{"formula": "rhombohedral Ga5Al2As5Sb2", "sg": "R3m", "case": "+1.5% [0001] uniaxial strain", "xc": "r2SCAN meta-GGA", "lattice constant a [Å]": 4.099, "lattice constant c [Å]": 71.57, "density [g/cm³]": 4.882, "mean distance to the nearest neighbour [Å]": 2.497, "shortest distance from Sb to its first shell of neighbours [Å]": 2.578, "longest distance from Sb to its first shell of neighbours [Å]": 2.674}
{"formula": "Ru3Co3Ni", "sg": "I4mm", "case": "-3% biaxial strain in the (001) plane", "xc": "DFT (PBEsol)", "lattice constant a [Å]": 2.501, "lattice constant c [Å]": 25.38, "density [g/cm³]": 11.28, "mean distance to the nearest neighbour [Å]": 2.477, "shortest distance from Ru to its first shell of neighbours [Å]": 2.501, "longest distance from Ru to its first shell of neighbours [Å]": 2.661}
{"formula": "orthorhombic MgZn4O5", "sg": "Immm", "case": "biaxial ε∥ = -1%, (001) plane", "xc": "r2SCAN meta-GGA", "lattice constant a [Å]": 2.985, "lattice constant b [Å]": 4.218, "lattice constant c [Å]": 15.19, "density [g/cm³]": 6.351, "mean distance to the nearest neighbour [Å]": 2.106, "shortest distance from Zn to its first shell of neighbours [Å]": 2.109}
{"formula": "Co2Ru4Ni6Cu3", "sg": "C2/m", "case": "-0.75% uniaxial strain along [010]", "xc": "DFT (PBEsol)", "lattice constant a [Å]": 4.432, "lattice constant b [Å]": 7.610, "lattice constant c [Å]": 10.16, "density [g/cm³]": 10.32, "mean distance to the nearest neighbour [Å]": 2.494, "shortest distance from Co to its first shell of neighbours [Å]": 2.494}
{"formula": "orthorhombic IrB", "sg": "Cmcm", "case": "biaxial ε∥ = +3%, (010) plane", "xc": "r2SCAN meta-GGA", "lattice constant a [Å]": 4.109, "lattice constant b [Å]": 5.717, "lattice constant c [Å]": 4.053, "density [g/cm³]": 14.16, "mean distance to the nearest neighbour [Å]": 2.091, "shortest distance from B to its first shell of neighbours [Å]": 2.091}
{"formula": "stibivanite (Sb2VO5)", "sg": "C2/c", "case": "ferromagnetic order", "xc": "r2SCAN meta-GGA", "lattice constant a [Å]": 17.87, "lattice constant b [Å]": 4.851, "lattice constant c [Å]": 5.503, "density [g/cm³]": 5.233, "mean distance to the nearest neighbour [Å]": 1.896, "β of the conventional cell [°]": 94.96, "measured": "Sb2VO5 (stibivanite, C2/c): density 5.12 g/cm³; Sb2VO5 (C2/c): a = 18.03, b = 4.8, c = 5.497 Å (on the paper's own axes)"}
{"formula": "monoclinic Ga2Al4P3As3", "sg": "Pm", "case": "biaxial ε∥ = -1.5%, (001) plane", "xc": "r2SCAN meta-GGA", "lattice constant a [Å]": 6.718, "lattice constant b [Å]": 3.879, "lattice constant c [Å]": 9.717, "density [g/cm³]": 3.706, "mean distance to the nearest neighbour [Å]": 2.373, "shortest distance from Al to its first shell of neighbours [Å]": 2.349}
{"formula": "orthorhombic CoCu5Pd3", "sg": "Imm2", "case": "P = 5 GPa", "xc": "DFT (PBEsol)", "lattice constant a [Å]": 3.497, "lattice constant b [Å]": 7.964, "lattice constant c [Å]": 7.843, "density [g/cm³]": 10.58, "mean distance to the nearest neighbour [Å]": 2.530, "shortest distance from Pd to its first shell of neighbours [Å]": 2.549}
{"formula": "rhombohedral InGaAl3P5", "sg": "R3m", "case": "biaxial ε∥ = +1.2%, (0001) plane", "xc": "r2SCAN meta-GGA", "lattice constant a [Å]": 3.971, "lattice constant c [Å]": 47.93, "density [g/cm³]": 3.200, "mean distance to the nearest neighbour [Å]": 2.384, "shortest distance from P to its first shell of neighbours [Å]": 2.351, "longest distance from P to its first shell of neighbours [Å]": 2.548}
{"formula": "In3Al3P4As2", "sg": "P3m1", "xc": "r2SCAN meta-GGA", "lattice constant a [Å]": 4.064, "lattice constant c [Å]": 19.98, "density [g/cm³]": 4.062, "mean distance to the nearest neighbour [Å]": 2.459}
{"formula": "monoclinic InPd4BiSb2", "sg": "Cm", "case": "ordered, space group Imm2", "xc": "r2SCAN meta-GGA", "lattice constant a [Å]": 8.130, "lattice constant b [Å]": 11.48, "lattice constant c [Å]": 4.143, "density [g/cm³]": 9.867, "mean distance to the nearest neighbour [Å]": 2.729}
{"formula": "monoclinic YbPt5", "sg": "Cm", "case": "biaxial ε∥ = -2%, (001) plane", "xc": "DFT (PBEsol)", "lattice constant a [Å]": 8.852, "lattice constant b [Å]": 5.147, "lattice constant c [Å]": 5.247, "density [g/cm³]": 19.26, "mean distance to the nearest neighbour [Å]": 2.677, "shortest distance from Pt to its first shell of neighbours [Å]": 2.568}